Relaxed structures from a DFT study of Co on Al's site in Al2O3 (R-3c)

They can include metastable forms and reference structures, such as a clean host or a free molecule. Learned potentials proposed many of the starting structures, and made any amorphous part.

A periodic cell (Al31CoO48, charge +3, net moment 7 μB), relaxed in HSE06 with forces of up to 0.17 eV/Å left:
80
Lattice="-4.7595 -8.2436 0 -9.5189 0 0 -4.7595 -2.7479 -8.6638" pbc="T T T"
Al -9.604 -8.162 -8.479
Al -7.167 -4.239 -8.476
Al -11.778 -4.09 -8.476
Al -14.276 -8.243 -8.434
O -13.465 -4.154 -7.654
O -13.324 -9.62 -7.583
O -8.698 -9.587 -7.644
O -15.943 -8.378 -7.581
O -11.2 -8.362 -7.564
O -8.809 -6.762 -7.596
O -13.558 -6.727 -7.581
O -10.964 -5.478 -7.595
O -6.191 -5.52 -7.565
O -8.776 -4.251 -7.594
O -6.388 -2.743 -7.645
O -11.157 -2.603 -7.565
Al -7.183 -6.897 -6.75
Al -9.47 -2.774 -6.75
Al -11.894 -6.817 -6.749
Co -4.758 -2.754 -6.603
Al -16.503 -9.636 -6.193
Al -11.956 -9.478 -6.196
Al -14.367 -5.625 -6.191
Al -9.517 -5.498 -6.247
O -7.913 -8.203 -5.505
O -12.662 -5.538 -5.501
O -7.973 -2.756 -5.505
O -14.918 -9.739 -5.381
O -10.304 -9.715 -5.386
O -12.663 -8.059 -5.381
O -15.246 -6.945 -5.38
O -10.465 -6.859 -5.417
O -7.864 -5.639 -5.419
O -5.468 -4.076 -5.386
O -10.221 -3.996 -5.419
O -12.774 -2.706 -5.384
Al -9.521 -8.224 -4.574
Al -11.876 -4.131 -4.574
Al -7.152 -4.14 -4.573
Al -14.276 -8.247 -4.504
Al -11.891 -6.881 -4.066
Al -7.131 -6.861 -4.065
Al -9.531 -2.75 -4.065
Al -4.756 -2.748 -4.006
O -8.785 -6.991 -3.273
O -11.177 -5.383 -3.272
O -8.588 -4.114 -3.274
O -3.825 -4.119 -3.257
O -6.41 -2.872 -3.257
O -4.036 -1.256 -3.257
O -6.219 -8.255 -3.229
O -10.985 -8.247 -3.236
O -13.553 -6.974 -3.226
O -6.402 -5.392 -3.237
O -11.166 -2.85 -3.235
O -8.778 -1.265 -3.226
Al -9.516 -5.497 -2.437
Al -4.743 -5.48 -2.43
Al -7.129 -1.398 -2.431
Al -2.399 -1.37 -2.43
Al -14.279 -8.242 -1.9
Al -9.507 -8.244 -1.94
Al -11.901 -4.133 -1.939
Al -7.144 -4.116 -1.94
O -7.86 -8.371 -1.09
O -10.219 -6.757 -1.099
O -12.834 -5.498 -1.089
O -8.076 -5.476 -1.098
O -10.256 -4.259 -1.098
O -5.498 -4.228 -1.101
O -3.107 -2.652 -1.101
O -7.857 -2.625 -1.09
O -5.667 -1.369 -1.1
O -12.647 -8.329 -1.005
O -5.502 -6.788 -1.011
O -10.407 -1.37 -1.011
Al -11.838 -6.822 -0.285
Al -7.205 -6.847 -0.287
Al -9.503 -2.819 -0.287
Al -4.756 -2.75 -0.25

A periodic cell (Al31CoO48, charge +3, net moment 3 μB), relaxed in HSE06 with forces of up to 0.21 eV/Å left:
80
Lattice="-4.7595 -8.2436 0 -9.5189 0 0 -4.7595 -2.7479 -8.6638" pbc="T T T"
Al -9.575 -8.201 -8.47
Al -7.147 -4.199 -8.47
Al -11.823 -4.094 -8.472
Al -14.275 -8.244 -8.432
O -13.318 -9.621 -7.601
O -15.945 -8.383 -7.605
O -11.186 -8.367 -7.586
O -8.808 -6.77 -7.598
O -13.562 -6.723 -7.602
O -10.973 -5.476 -7.597
O -6.194 -5.51 -7.584
O -8.769 -4.244 -7.598
O -11.168 -2.611 -7.589
O -8.724 -9.652 -7.463
O -13.506 -4.094 -7.482
O -6.312 -2.739 -7.48
Al -7.171 -6.891 -6.757
Al -11.897 -6.832 -6.757
Al -9.484 -2.767 -6.756
Co -4.753 -2.748 -6.553
Al -9.517 -5.496 -6.258
Al -16.564 -9.628 -6.244
Al -11.935 -9.527 -6.24
Al -14.337 -5.577 -6.236
O -7.901 -8.182 -5.486
O -12.653 -5.553 -5.489
O -7.998 -2.753 -5.492
O -10.281 -9.758 -5.387
O -14.958 -9.741 -5.414
O -12.645 -8.087 -5.413
O -15.231 -6.911 -5.412
O -10.457 -6.867 -5.428
O -7.859 -5.626 -5.428
O -10.237 -3.999 -5.428
O -5.446 -4.03 -5.387
O -12.823 -2.704 -5.386
Al -9.506 -8.219 -4.568
Al -11.882 -4.144 -4.566
Al -7.165 -4.126 -4.569
Al -14.278 -8.247 -4.548
Al -11.894 -6.888 -4.087
Al -7.124 -6.862 -4.086
Al -9.533 -2.745 -4.086
Al -4.757 -2.75 -3.984
O -10.971 -8.252 -3.261
O -8.773 -6.989 -3.268
O -11.182 -5.394 -3.268
O -6.407 -5.379 -3.26
O -8.595 -4.107 -3.269
O -11.173 -2.862 -3.259
O -6.213 -8.253 -3.245
O -13.554 -6.98 -3.246
O -3.827 -4.134 -3.238
O -6.42 -2.864 -3.239
O -8.785 -1.259 -3.247
O -4.023 -1.252 -3.24
Al -9.517 -5.497 -2.448
Al -4.764 -5.503 -2.429
Al -7.139 -1.369 -2.43
Al -2.37 -1.379 -2.429
Al -9.488 -8.256 -1.935
Al -14.275 -8.244 -1.914
Al -11.92 -4.142 -1.934
Al -7.141 -4.092 -1.935
O -7.828 -8.363 -1.056
O -10.193 -6.768 -1.108
O -12.842 -5.529 -1.055
O -8.077 -5.448 -1.106
O -10.276 -4.276 -1.106
O -5.493 -4.238 -1.098
O -7.88 -2.602 -1.056
O -3.102 -2.647 -1.097
O -5.675 -1.368 -1.099
O -12.633 -8.321 -1.03
O -5.513 -6.79 -1.026
O -10.401 -1.382 -1.027
Al -11.796 -6.848 -0.32
Al -7.207 -6.798 -0.316
Al -9.546 -2.843 -0.314
Al -4.757 -2.751 -0.251

A periodic cell (Al31CoO48, charge +2, net moment 6 μB), relaxed in HSE06 with forces of up to 0.13 eV/Å left:
80
Lattice="-4.7595 -8.2436 0 -9.5189 0 0 -4.7595 -2.7479 -8.6638" pbc="T T T"
Al -9.596 -8.142 -8.469
Al -7.166 -4.225 -8.491
Al -14.297 -8.236 -8.43
Al -11.871 -4.11 -8.439
O -8.733 -9.621 -7.731
O -13.344 -9.614 -7.584
O -15.978 -8.388 -7.579
O -11.201 -8.359 -7.574
O -13.562 -6.765 -7.573
O -8.803 -6.751 -7.59
O -10.969 -5.484 -7.586
O -6.212 -5.513 -7.577
O -13.52 -4.261 -7.566
O -8.778 -4.24 -7.601
O -6.412 -2.718 -7.61
O -11.189 -2.607 -7.558
Al -9.483 -2.77 -6.753
Al -7.162 -6.88 -6.737
Al -11.902 -6.832 -6.734
Co -4.699 -2.806 -6.697
Al -16.514 -9.628 -6.17
Al -11.921 -9.511 -6.207
Al -14.291 -5.546 -6.234
Al -9.514 -5.5 -6.25
O -7.885 -8.183 -5.471
O -7.97 -2.76 -5.504
O -14.913 -9.737 -5.391
O -10.265 -9.728 -5.415
O -12.638 -8.091 -5.388
O -15.218 -6.902 -5.405
O -10.442 -6.87 -5.421
O -12.626 -5.598 -5.415
O -7.862 -5.627 -5.412
O -5.468 -4.063 -5.357
O -10.219 -3.995 -5.418
O -12.757 -2.703 -5.375
Al -9.511 -8.234 -4.574
Al -11.874 -4.137 -4.564
Al -7.138 -4.135 -4.569
Al -14.264 -8.228 -4.534
Al -11.891 -6.864 -4.082
Al -7.129 -6.863 -4.08
Al -9.519 -2.747 -4.068
Al -4.757 -2.749 -4.059
O -8.78 -6.985 -3.262
O -11.163 -5.379 -3.253
O -8.585 -4.114 -3.269
O -3.82 -4.113 -3.253
O -4.033 -1.256 -3.256
O -10.973 -8.24 -3.248
O -6.21 -8.247 -3.243
O -13.553 -6.981 -3.221
O -6.404 -5.396 -3.224
O -11.158 -2.851 -3.243
O -6.408 -2.861 -3.25
O -8.776 -1.265 -3.243
Al -9.513 -5.494 -2.425
Al -4.736 -5.473 -2.439
Al -7.128 -1.376 -2.412
Al -2.386 -1.368 -2.43
Al -14.27 -8.261 -1.914
Al -9.518 -8.243 -1.939
Al -11.895 -4.122 -1.933
Al -7.147 -4.106 -1.938
O -7.866 -8.362 -1.086
O -12.629 -8.348 -1.06
O -10.232 -6.755 -1.09
O -12.841 -5.49 -1.097
O -8.079 -5.471 -1.099
O -10.257 -4.244 -1.081
O -5.5 -4.226 -1.098
O -7.867 -2.63 -1.08
O -3.124 -2.647 -1.103
O -10.437 -1.378 -1.058
O -5.685 -1.361 -1.084
O -5.505 -6.81 -0.989
Al -11.871 -6.852 -0.298
Al -7.228 -6.835 -0.275
Al -4.775 -2.731 -0.251
Al -9.51 -2.778 -0.249

A periodic cell (Al31CoO48, charge +2, net moment 2 μB), relaxed in HSE06 with forces of up to 0.15 eV/Å left:
80
Lattice="-4.7595 -8.2436 0 -9.5189 0 0 -4.7595 -2.7479 -8.6638" pbc="T T T"
Al -9.593 -8.148 -8.468
Al -14.276 -8.245 -8.433
Al -7.134 -4.155 -8.431
Al -11.88 -4.101 -8.429
O -8.786 -9.68 -7.711
O -13.348 -9.629 -7.584
O -15.974 -8.385 -7.59
O -11.193 -8.352 -7.584
O -8.803 -6.757 -7.588
O -13.557 -6.742 -7.588
O -10.981 -5.484 -7.585
O -6.208 -5.51 -7.581
O -8.782 -4.242 -7.585
O -11.192 -2.605 -7.562
O -13.558 -4.184 -7.526
O -6.396 -2.667 -7.528
Al -11.898 -6.857 -6.74
Al -7.157 -6.873 -6.747
Al -9.493 -2.773 -6.74
Co -4.785 -2.776 -6.652
Al -11.93 -9.6 -6.254
Al -14.285 -5.541 -6.261
Al -9.522 -5.497 -6.257
Al -16.526 -9.616 -6.203
O -7.886 -8.181 -5.478
O -12.838 -2.71 -5.452
O -10.251 -9.759 -5.426
O -14.952 -9.731 -5.395
O -12.622 -8.127 -5.41
O -15.21 -6.893 -5.415
O -10.437 -6.873 -5.421
O -12.632 -5.608 -5.424
O -7.862 -5.622 -5.414
O -10.25 -4.004 -5.423
O -5.46 -4.014 -5.414
O -8.052 -2.753 -5.415
Al -9.496 -8.221 -4.57
Al -11.883 -4.156 -4.569
Al -7.168 -4.121 -4.566
Al -14.254 -8.235 -4.549
Al -11.885 -6.88 -4.092
Al -7.115 -6.858 -4.083
Al -9.508 -2.746 -4.08
Al -4.762 -2.742 -4.023
O -10.957 -8.259 -3.266
O -8.768 -6.99 -3.262
O -11.168 -5.388 -3.25
O -6.387 -5.377 -3.253
O -3.823 -4.115 -3.265
O -11.175 -2.858 -3.27
O -4.015 -1.259 -3.256
O -6.207 -8.242 -3.245
O -13.538 -6.982 -3.24
O -8.589 -4.123 -3.247
O -6.412 -2.861 -3.246
O -8.781 -1.26 -3.233
Al -9.508 -5.504 -2.423
Al -4.729 -5.486 -2.436
Al -7.131 -1.371 -2.408
Al -2.366 -1.373 -2.406
Al -14.266 -8.264 -1.924
Al -9.499 -8.247 -1.927
Al -11.893 -4.119 -1.925
Al -7.146 -4.112 -1.92
O -7.847 -8.361 -1.07
O -12.619 -8.343 -1.068
O -10.223 -6.761 -1.096
O -12.832 -5.495 -1.082
O -8.055 -5.495 -1.089
O -10.251 -4.254 -1.087
O -5.49 -4.22 -1.1
O -7.873 -2.619 -1.061
O -3.104 -2.636 -1.087
O -10.431 -1.382 -1.069
O -5.68 -1.359 -1.083
O -5.473 -6.783 -1.036
Al -11.856 -6.858 -0.3
Al -9.535 -2.778 -0.271
Al -7.161 -6.862 -0.242
Al -4.758 -2.722 -0.245

A periodic cell (Al31CoO48, charge +1, net moment 5 μB), relaxed in HSE06 with forces of up to 0.11 eV/Å left:
80
Lattice="-4.7595 -8.2436 0 -9.5189 0 0 -4.7595 -2.7479 -8.6638" pbc="T T T"
Al -9.535 -8.212 -8.453
Al -7.147 -4.156 -8.453
Al -11.853 -4.117 -8.453
Al -14.271 -8.243 -8.426
O -13.341 -9.618 -7.586
O -8.6 -9.594 -7.576
O -15.927 -8.359 -7.586
O -11.166 -8.364 -7.584
O -8.787 -6.756 -7.59
O -13.546 -6.748 -7.587
O -10.968 -5.493 -7.59
O -6.199 -5.493 -7.583
O -13.517 -4.235 -7.574
O -8.781 -4.234 -7.59
O -6.417 -2.653 -7.578
O -11.171 -2.625 -7.584
Co -4.752 -2.748 -6.804
Al -11.888 -6.863 -6.743
Al -7.14 -6.87 -6.743
Al -9.508 -2.754 -6.743
Al -9.512 -5.495 -6.261
Al -16.615 -9.605 -6.244
Al -11.92 -9.59 -6.244
Al -14.28 -5.532 -6.244
O -14.983 -9.731 -5.414
O -10.272 -9.727 -5.387
O -12.629 -8.118 -5.414
O -7.868 -8.139 -5.426
O -15.202 -6.883 -5.414
O -10.437 -6.869 -5.423
O -12.622 -5.601 -5.425
O -7.859 -5.611 -5.423
O -10.24 -4.008 -5.424
O -5.47 -4.038 -5.389
O -12.796 -2.722 -5.39
O -8.046 -2.75 -5.427
Al -14.272 -8.243 -4.563
Al -9.507 -8.227 -4.567
Al -11.881 -4.133 -4.567
Al -7.149 -4.125 -4.567
Al -11.892 -6.871 -4.093
Al -7.13 -6.87 -4.094
Al -9.512 -2.746 -4.094
Al -4.753 -2.747 -4.072
O -10.969 -8.242 -3.252
O -8.779 -6.98 -3.254
O -11.166 -5.384 -3.254
O -6.407 -5.383 -3.253
O -8.591 -4.118 -3.254
O -11.16 -2.861 -3.252
O -6.21 -8.244 -3.249
O -13.543 -6.98 -3.249
O -3.828 -4.124 -3.249
O -6.406 -2.86 -3.248
O -8.783 -1.26 -3.249
O -4.023 -1.258 -3.249
Al -9.512 -5.496 -2.419
Al -4.756 -5.499 -2.42
Al -7.134 -1.371 -2.419
Al -2.368 -1.376 -2.42
Al -14.272 -8.243 -1.928
Al -9.505 -8.245 -1.932
Al -11.898 -4.126 -1.932
Al -7.134 -4.113 -1.932
O -7.852 -8.357 -1.081
O -12.62 -8.349 -1.073
O -10.226 -6.761 -1.09
O -5.489 -6.762 -1.074
O -12.819 -5.503 -1.081
O -8.061 -5.48 -1.09
O -10.25 -4.248 -1.09
O -5.484 -4.232 -1.09
O -7.866 -2.629 -1.081
O -3.103 -2.641 -1.09
O -10.428 -1.377 -1.074
O -5.671 -1.372 -1.09
Al -11.86 -6.863 -0.271
Al -7.154 -6.845 -0.271
Al -9.523 -2.778 -0.271
Al -4.753 -2.748 -0.247

A periodic cell (Al31CoO48, charge +1, net moment 1 μB), relaxed in HSE06 with forces of up to 0.25 eV/Å left:
80
Lattice="-4.7595 -8.2436 0 -9.5189 0 0 -4.7595 -2.7479 -8.6638" pbc="T T T"
Al -14.272 -8.243 -8.436
Al -9.532 -8.233 -8.434
Al -11.873 -4.109 -8.434
Al -7.132 -4.143 -8.434
O -13.338 -9.625 -7.594
O -8.618 -9.628 -7.555
O -15.934 -8.358 -7.595
O -11.171 -8.361 -7.586
O -8.788 -6.758 -7.586
O -13.541 -6.743 -7.595
O -10.969 -5.491 -7.586
O -6.199 -5.498 -7.586
O -13.537 -4.203 -7.553
O -8.779 -4.234 -7.585
O -6.378 -2.654 -7.555
O -11.166 -2.624 -7.586
Al -11.887 -6.864 -6.746
Al -7.138 -6.867 -6.746
Al -9.51 -2.754 -6.746
Co -4.752 -2.747 -6.673
Al -16.63 -9.601 -6.272
Al -11.916 -9.605 -6.271
Al -14.269 -5.522 -6.271
Al -9.512 -5.495 -6.262
O -14.999 -9.729 -5.421
O -10.243 -9.746 -5.425
O -12.623 -8.132 -5.421
O -7.858 -8.134 -5.424
O -15.193 -6.871 -5.421
O -10.434 -6.873 -5.422
O -12.623 -5.61 -5.424
O -7.857 -5.605 -5.422
O -10.246 -4.009 -5.423
O -5.465 -4.002 -5.426
O -12.83 -2.737 -5.426
O -8.054 -2.744 -5.424
Al -14.271 -8.243 -4.568
Al -9.489 -8.219 -4.569
Al -11.882 -4.154 -4.569
Al -7.165 -4.114 -4.569
Al -11.892 -6.88 -4.096
Al -7.123 -6.864 -4.096
Al -9.522 -2.741 -4.096
Al -4.753 -2.747 -4.034
O -10.958 -8.257 -3.271
O -6.209 -8.239 -3.25
O -8.773 -6.98 -3.252
O -11.168 -5.391 -3.252
O -6.398 -5.366 -3.27
O -8.595 -4.112 -3.252
O -3.833 -4.128 -3.253
O -11.18 -2.861 -3.27
O -6.408 -2.854 -3.252
O -8.787 -1.261 -3.25
O -4.016 -1.26 -3.253
O -13.54 -6.983 -3.25
Al -9.512 -5.495 -2.419
Al -4.756 -5.504 -2.413
Al -7.138 -1.366 -2.413
Al -2.363 -1.373 -2.413
Al -14.272 -8.243 -1.924
Al -9.501 -8.245 -1.925
Al -11.899 -4.13 -1.925
Al -7.137 -4.111 -1.925
O -12.616 -8.352 -1.083
O -7.846 -8.358 -1.074
O -10.231 -6.761 -1.095
O -5.488 -6.757 -1.084
O -12.823 -5.507 -1.074
O -8.057 -5.486 -1.095
O -10.248 -4.242 -1.095
O -5.484 -4.234 -1.09
O -7.867 -2.623 -1.075
O -3.101 -2.64 -1.09
O -10.433 -1.38 -1.083
O -5.673 -1.371 -1.089
Al -11.872 -6.873 -0.267
Al -7.139 -6.851 -0.267
Al -9.525 -2.764 -0.267
Al -4.753 -2.748 -0.243

A periodic cell (Al31CoO48, net moment 4 μB), relaxed in HSE06 with forces of up to 0.19 eV/Å left:
80
Lattice="-4.7595 -8.2436 0 -9.5189 0 0 -4.7595 -2.7479 -8.6638" pbc="T T T"
Al -14.275 -8.242 -8.425
Al -9.521 -8.232 -8.431
Al -11.873 -4.124 -8.436
Al -7.149 -4.132 -8.427
O -13.37 -9.609 -7.579
O -8.55 -9.556 -7.607
O -11.17 -8.356 -7.582
O -15.912 -8.346 -7.579
O -13.548 -6.763 -7.58
O -8.787 -6.751 -7.585
O -10.97 -5.501 -7.585
O -6.21 -5.496 -7.581
O -13.516 -4.278 -7.605
O -8.798 -4.239 -7.584
O -11.167 -2.633 -7.583
O -6.49 -2.632 -7.606
Co -4.744 -2.754 -6.766
Al -11.895 -6.871 -6.742
Al -7.137 -6.87 -6.741
Al -9.518 -2.75 -6.741
Al -16.65 -9.611 -6.258
Al -11.91 -9.619 -6.265
Al -14.278 -5.507 -6.251
Al -9.517 -5.498 -6.257
O -15.003 -9.732 -5.414
O -10.274 -9.723 -5.385
O -12.626 -8.132 -5.416
O -7.866 -8.131 -5.415
O -15.201 -6.875 -5.412
O -10.441 -6.872 -5.416
O -12.625 -5.61 -5.416
O -7.867 -5.613 -5.414
O -5.493 -4.053 -5.367
O -10.243 -4.012 -5.415
O -12.779 -2.73 -5.367
O -8.064 -2.75 -5.414
Al -14.276 -8.247 -4.574
Al -9.512 -8.239 -4.569
Al -11.888 -4.13 -4.567
Al -7.149 -4.126 -4.567
Al -11.899 -6.871 -4.093
Al -7.136 -6.874 -4.091
Al -4.756 -2.756 -4.085
Al -9.515 -2.746 -4.091
O -8.789 -6.981 -3.252
O -11.165 -5.387 -3.252
O -10.974 -8.242 -3.248
O -6.211 -8.245 -3.249
O -13.548 -6.986 -3.249
O -6.415 -5.39 -3.241
O -8.596 -4.124 -3.25
O -3.831 -4.123 -3.244
O -11.16 -2.863 -3.24
O -6.407 -2.864 -3.244
O -8.79 -1.26 -3.247
O -4.032 -1.264 -3.247
Al -9.516 -5.498 -2.407
Al -4.755 -5.5 -2.412
Al -7.139 -1.376 -2.414
Al -2.376 -1.373 -2.412
Al -14.276 -8.245 -1.919
Al -9.518 -8.245 -1.929
Al -11.896 -4.122 -1.927
Al -7.137 -4.125 -1.925
O -12.619 -8.357 -1.082
O -7.872 -8.362 -1.097
O -10.246 -6.76 -1.089
O -5.486 -6.757 -1.083
O -12.819 -5.491 -1.096
O -8.059 -5.497 -1.085
O -10.245 -4.236 -1.087
O -5.485 -4.237 -1.085
O -7.862 -2.638 -1.092
O -3.106 -2.637 -1.085
O -10.441 -1.377 -1.08
O -5.679 -1.377 -1.088
Al -9.515 -2.757 -0.252
Al -11.89 -6.859 -0.249
Al -7.145 -6.875 -0.248
Al -4.756 -2.751 -0.243

A periodic cell (Al31CoO48), relaxed in HSE06 with forces of up to 0.11 eV/Å left:
80
Lattice="-4.7595 -8.2436 0 -9.5189 0 0 -4.7595 -2.7479 -8.6638" pbc="T T T"
Al -14.276 -8.245 -8.43
Al -9.521 -8.248 -8.42
Al -11.896 -4.119 -8.42
Al -7.133 -4.126 -8.419
O -13.357 -9.619 -7.586
O -8.582 -9.603 -7.583
O -15.925 -8.352 -7.587
O -11.17 -8.356 -7.583
O -13.546 -6.761 -7.587
O -8.787 -6.756 -7.582
O -10.972 -5.499 -7.581
O -6.213 -5.499 -7.584
O -13.538 -4.252 -7.581
O -8.79 -4.234 -7.581
O -11.168 -2.634 -7.584
O -6.43 -2.634 -7.584
Al -11.896 -6.873 -6.742
Al -7.135 -6.87 -6.742
Al -9.519 -2.747 -6.742
Co -4.757 -2.749 -6.656
Al -16.663 -9.615 -6.273
Al -11.895 -9.626 -6.273
Al -14.27 -5.493 -6.273
Al -9.516 -5.498 -6.26
O -15.011 -9.731 -5.418
O -10.251 -9.73 -5.406
O -12.623 -8.14 -5.418
O -7.862 -8.132 -5.416
O -15.194 -6.866 -5.417
O -10.438 -6.873 -5.416
O -12.624 -5.614 -5.415
O -7.864 -5.609 -5.416
O -10.247 -4.013 -5.417
O -5.484 -4.017 -5.408
O -12.815 -2.745 -5.407
O -8.064 -2.748 -5.416
Al -14.276 -8.245 -4.576
Al -9.504 -8.235 -4.571
Al -11.893 -4.14 -4.571
Al -7.153 -4.118 -4.571
Al -11.897 -6.878 -4.095
Al -7.131 -6.868 -4.094
Al -9.522 -2.745 -4.094
Al -4.757 -2.75 -4.078
O -10.969 -8.251 -3.257
O -8.783 -6.98 -3.251
O -11.169 -5.389 -3.251
O -6.406 -5.377 -3.257
O -8.597 -4.12 -3.251
O -11.175 -2.861 -3.256
O -6.213 -8.242 -3.25
O -13.545 -6.984 -3.249
O -3.835 -4.125 -3.249
O -6.409 -2.859 -3.249
O -8.791 -1.263 -3.249
O -4.026 -1.263 -3.249
Al -9.517 -5.497 -2.409
Al -4.756 -5.5 -2.407
Al -7.14 -1.375 -2.407
Al -2.375 -1.372 -2.406
Al -14.276 -8.245 -1.92
Al -9.516 -8.245 -1.925
Al -11.897 -4.124 -1.925
Al -7.137 -4.122 -1.925
O -12.622 -8.359 -1.086
O -7.865 -8.359 -1.086
O -10.246 -6.761 -1.091
O -5.487 -6.757 -1.087
O -12.821 -5.497 -1.086
O -8.059 -5.498 -1.09
O -10.244 -4.235 -1.09
O -5.485 -4.237 -1.085
O -7.866 -2.637 -1.087
O -3.107 -2.639 -1.085
O -10.442 -1.377 -1.086
O -5.68 -1.376 -1.085
Al -11.898 -6.872 -0.246
Al -7.135 -6.872 -0.246
Al -4.757 -2.75 -0.24
Al -9.516 -2.747 -0.245

A periodic cell (Al31CoO48, charge +2, net moment 2 μB), relaxed in DD-RSH-CAM with forces of up to 0.10 eV/Å left:
80
Lattice="-4.7595 -8.2436 0 -9.5189 0 0 -4.7595 -2.7479 -8.6638" pbc="T T T"
Al -7.177 -4.265 -8.496
Al -11.754 -4.094 -8.518
Al -14.291 -8.255 -8.432
Al -9.545 -8.243 -8.426
O -13.437 -4.2 -7.68
O -6.408 -2.762 -7.695
O -13.311 -9.622 -7.584
O -8.582 -9.596 -7.579
O -15.921 -8.361 -7.569
O -8.806 -6.763 -7.587
O -13.556 -6.724 -7.585
O -10.964 -5.478 -7.605
O -6.189 -5.528 -7.566
O -8.775 -4.254 -7.595
O -11.138 -2.626 -7.584
O -11.19 -8.376 -7.548
Al -7.175 -6.895 -6.734
Al -11.895 -6.811 -6.749
Al -9.483 -2.762 -6.745
Co -4.711 -2.664 -6.637
Al -9.511 -5.49 -6.252
Al -16.593 -9.6 -6.233
Al -11.96 -9.46 -6.161
Al -14.37 -5.602 -6.178
O -12.664 -5.537 -5.489
O -7.991 -2.732 -5.493
O -14.963 -9.735 -5.403
O -10.312 -9.688 -5.374
O -7.878 -8.137 -5.415
O -12.672 -8.045 -5.38
O -15.237 -6.916 -5.375
O -10.473 -6.846 -5.417
O -7.86 -5.614 -5.423
O -10.221 -3.996 -5.417
O -5.468 -4.027 -5.429
O -12.77 -2.702 -5.346
Al -9.526 -8.214 -4.566
Al -11.882 -4.116 -4.575
Al -7.143 -4.119 -4.584
Al -14.298 -8.25 -4.52
Al -11.907 -6.866 -4.066
Al -7.151 -6.872 -4.079
Al -9.534 -2.75 -4.081
Al -4.746 -2.744 -4.021
O -8.798 -6.979 -3.254
O -11.184 -5.375 -3.265
O -8.59 -4.115 -3.273
O -6.407 -2.873 -3.265
O -6.212 -8.254 -3.223
O -10.986 -8.238 -3.244
O -13.562 -6.978 -3.225
O -6.412 -5.388 -3.248
O -3.834 -4.126 -3.244
O -11.162 -2.858 -3.229
O -8.79 -1.262 -3.249
O -4.042 -1.25 -3.247
Al -9.522 -5.494 -2.428
Al -4.761 -5.493 -2.405
Al -7.141 -1.391 -2.442
Al -2.401 -1.369 -2.444
Al -14.273 -8.245 -1.9
Al -9.519 -8.24 -1.936
Al -11.908 -4.147 -1.938
Al -7.136 -4.128 -1.948
O -12.616 -8.368 -1.059
O -7.864 -8.381 -1.1
O -10.239 -6.762 -1.081
O -12.836 -5.511 -1.08
O -8.082 -5.479 -1.097
O -10.256 -4.263 -1.1
O -5.494 -4.263 -1.085
O -3.108 -2.666 -1.099
O -7.848 -2.646 -1.11
O -5.653 -1.392 -1.113
O -5.513 -6.795 -1.022
O -10.398 -1.382 -1.002
Al -7.206 -6.844 -0.299
Al -9.493 -2.836 -0.296
Al -11.883 -6.858 -0.243
Al -4.759 -2.789 -0.249

A periodic cell (Al31CoO48, charge +1, net moment 1 μB), relaxed in DD-RSH-CAM:
80
Lattice="-4.7595 -8.2436 0 -9.5189 0 0 -4.7595 -2.7479 -8.6638" pbc="T T T"
Al -14.272 -8.243 -8.436
Al -9.529 -8.233 -8.434
Al -11.874 -4.112 -8.435
Al -7.133 -4.141 -8.435
O -13.337 -9.624 -7.594
O -8.607 -9.617 -7.554
O -15.934 -8.359 -7.594
O -11.17 -8.363 -7.587
O -8.788 -6.756 -7.587
O -13.542 -6.743 -7.595
O -10.967 -5.492 -7.588
O -6.198 -5.497 -7.587
O -13.533 -4.217 -7.55
O -8.781 -4.236 -7.587
O -6.393 -2.652 -7.552
O -11.167 -2.623 -7.587
Al -11.885 -6.866 -6.745
Al -7.138 -6.865 -6.745
Al -9.512 -2.755 -6.745
Co -4.752 -2.748 -6.666
Al -16.629 -9.597 -6.274
Al -11.92 -9.607 -6.274
Al -14.266 -5.526 -6.274
Al -9.512 -5.496 -6.266
O -14.998 -9.731 -5.423
O -10.245 -9.748 -5.423
O -12.621 -8.13 -5.423
O -7.856 -8.131 -5.422
O -15.196 -6.871 -5.422
O -10.435 -6.873 -5.422
O -12.621 -5.614 -5.422
O -7.857 -5.607 -5.422
O -10.244 -4.009 -5.423
O -5.462 -4.003 -5.425
O -12.83 -2.734 -5.424
O -8.059 -2.744 -5.422
Al -14.271 -8.243 -4.571
Al -9.489 -8.215 -4.567
Al -11.879 -4.156 -4.566
Al -7.169 -4.116 -4.567
Al -11.893 -6.881 -4.098
Al -7.122 -6.864 -4.098
Al -9.522 -2.74 -4.098
Al -4.753 -2.746 -4.024
O -10.957 -8.254 -3.269
O -6.206 -8.24 -3.252
O -13.542 -6.985 -3.251
O -8.775 -6.981 -3.253
O -11.169 -5.389 -3.253
O -6.401 -5.366 -3.27
O -8.592 -4.113 -3.254
O -3.829 -4.127 -3.253
O -11.178 -2.863 -3.269
O -6.409 -2.857 -3.251
O -8.788 -1.258 -3.252
O -4.019 -1.257 -3.252
Al -9.512 -5.495 -2.419
Al -4.757 -5.504 -2.411
Al -7.138 -1.365 -2.412
Al -2.363 -1.373 -2.411
Al -14.272 -8.243 -1.928
Al -9.503 -8.245 -1.924
Al -11.898 -4.129 -1.924
Al -7.135 -4.112 -1.924
O -12.616 -8.355 -1.084
O -7.847 -8.359 -1.077
O -10.231 -6.759 -1.094
O -5.486 -6.756 -1.085
O -12.824 -5.506 -1.077
O -8.06 -5.487 -1.094
O -10.245 -4.244 -1.095
O -5.482 -4.236 -1.091
O -7.866 -2.623 -1.077
O -3.1 -2.638 -1.091
O -10.435 -1.379 -1.084
O -5.676 -1.372 -1.09
Al -11.874 -6.874 -0.268
Al -7.138 -6.85 -0.269
Al -9.526 -2.763 -0.27
Al -4.752 -2.748 -0.244
